DFT results

We ran GGA-PBE on CuBiS<sub>2</sub> (P3m1, No. 156) and found that its cell volume per atom is 24.1 Å^3/atom. In experiments on CuBiS2 (Pnma), the volume is 21.81 Å³/atom (diffraction).